First-principles data

| formula | space group | case | theory | remark | result | lab value |
|---|---|---|---|---|---|---|
| Ni3Fe | I4/mmm | - | EAM (force field) | - | volume per atom 10.5 Å3/atom | Ni3Fe (Pm-3m): volume 11.14 Å³/atom (diffraction) |
| Cd2SSe(11-20) surface | P3m1 | 6.3 Å film | DFT (PBEsol) | - | surface formation energy 0.36 J/m² | - |
| Sc2TaNbN4O2 | Amm2 | - | DFT (r2SCAN) | - | formation energy -2.09 eV per atom | - |
| InGaAsSb(100) surface | Pmm2 | 19.7 Å film | DFT (LDA) | - | electron affinity 4.68 eV | - |
| MgZn5O6 | P3m1 | gallium dopant on a zinc site (site 4 of 5), 20% Ga | DFT (PBEsol) | - | computed highest occupied to lowest unoccupied eigenvalue gap 0.000 eV | - |
| TiTaC | Imma | neutral Ta interstitial, 24-atom cell, from the pure elements | DFT (PBEsol) | - | formation energy 8.05 eV | - |
| TiRh | R-3m | (11-20) surface, 10.2 Å film | AM05 | - | vacuum work function 3.34 eV | - |
| FeCo4(001) surface | Immm | 18.9 Å film | DFT (PBE) | - | net magnetic moment μ 1.85 Bohr magnetons per atom | - |
| IrCoGeSi | P21 | (001) surface, 4.7 Å film | DFT (r2SCAN) | - | ⟨dNN⟩ 2.304 angstrom; extent of the slab's atomic coordinates along the surface normal 2.818 angstrom; separation of the closest pair of atoms 2.227 angstrom | - |
| layered LiTiO2 | R-3m | (11-20) surface, 8.6 Å film | DFT (PBEsol) | - | density of states within about 0.2 eV of the Fermi energy 0.374 states/eV per atom | - |
| Fe3Co2Ni(010) surface | Cmmm | 11.7 Å film | DFT (PBE) | - | net magnetic moment μ 2.08 Bohr magnetons per atom | - |
| MnPtGa | P63/mmc | - | DFT (PBEsol) | - | density of states within about 0.4 eV of the Fermi energy 0.557 states/eV per atom; spin polarization near EF -29.46 %; maximum atom-resolved spin moment 3.282 Bohr magnetons | - |
| YAlN2 | P3m1 | - | DFT (PBE) | doubtful: it includes the strain energy of another functional's geometry | formation energy -1.24 eV per atom | - |
| NbS2(101) surface | P42/mnm | 8.7 Å film | AM05 | - | vacuum work function 5.25 eV | - |
| Tl3AsSe2S | Cm | - | PW91 | doubtful: it includes the strain energy of another functional's geometry | mixing enthalpy with respect to R3m Tl3AsSe3 and R3m Tl3AsS3 1.377 meV atom⁻¹ | - |
| Ta2AsP | Imm2 | (010) surface, 3.4 Å film | DFT (PBE) | - | electron affinity 4.74 eV | - |